[DFT-PBEsol] lead metastannate (PbSnO3) (#12), (100) facet, 12.6-Å-thick slab: calculated smallest direct gap = 2.310 eV [experiment: bulk PbSnO3 (Fd-3m): band gap = 2.8 eV (powder, UV-vis diffuse reflectance)]
[DFT-HSE06] bismuth phosphate (BiPO4) (#63), (100) facet, 3.5-Å-thick slab: calculated smallest direct gap = 4.803 eV
[HSE06+D3(BJ)] INbO2 (#62): calculated smallest direct gap = 1.944 eV, median energy of the optical transitions = 6.085 eV
[N12] AlAsInSb (11-20) surface (#156), 8.6-Å-thick slab: calculated smallest direct gap = 1.156 eV
[sX-LDA] Al2Br3P3Si2 (#157), 2D sheet, 3-layer-thick film: calculated smallest direct gap = 2.611 eV
[DFT-HSE06] FrLiPo2Zn (100) surface (#119), 4.6-Å-thick slab: calculated smallest direct gap = 1.972 eV
[AM05] MgHg2ZnS4 (R3m), (11-20) surface, 8.0 Å film: calculated smallest direct gap = 1.852 eV
[DFT-HSE06] In5PAs4 (Imm2), (100) surface, 8.5 Å film: calculated smallest direct gap = 1.563 eV
[DFT-PBEsol] potassium borohydride (KBH4) (#137), (001) facet, 16.3-Å-thick slab: calculated smallest direct gap = 5.685 eV
[HISS+SOC] CdS2Te2Zn3 (#156): calculated smallest direct gap = 1.290 eV
[DFT (LDA)] BaHfSe3 (#63): calculated smallest direct gap = 0.427 eV
[DFT-PBEsol] HgSSeZn (010) surface (#6), 14.1-Å-thick slab: calculated smallest direct gap = 0.921 eV
[HISS] α-thorium tetrachloride (100) surface, 12.9-Å-thick slab: calculated smallest direct gap = 6.277 eV
[HSE12s+SOC] Cl2FrK (11-20) surface (#166), 9.3-Å-thick slab: calculated smallest direct gap = 5.251 eV
[rVV10] PtSe4Zr (#12), 2D sheet, 2-layer-thick film: calculated smallest direct gap = 0.591 eV
[rev-vdW-DF2] MgSn7O8 (Amm2): calculated smallest direct gap = 1.836 eV
[sX-LDA] AlAs5BGa3 (#44): calculated smallest direct gap = 0.966 eV
[DFT-HSE06] Ba2SrIn2As4 (C2/m), (010) surface, 6.5 Å film: calculated smallest direct gap = 0.440 eV
[DFT-HSE06] O2Y (#12): calculated smallest direct gap = 5.869 eV
[HSE06+D3] MgMn2O8 (#164) (remark: doubtful: it relaxed to a cell whose proportions differ from the given one's by over 8%): calculated smallest direct gap = 3.055 eV, hole mass (harmonic mean over directions) = 3.047 m_e
[HISS] BGa4P5 (11-20) surface (#160), 5.6-Å-thick slab: calculated smallest direct gap = 0.981 eV
[PBEsol+D3] AlIn4P2Sb3 (100) surface (#5), 19.5-Å-thick slab: calculated smallest direct gap = 0.867 eV
[BLYP] Sr4PbS5 (I4/m): calculated smallest direct gap = 2.489 eV
[DFT-HSE06] Ag2SnSe2Te (Cmc21), (010) surface, 11.3 Å film: calculated smallest direct gap = 1.392 eV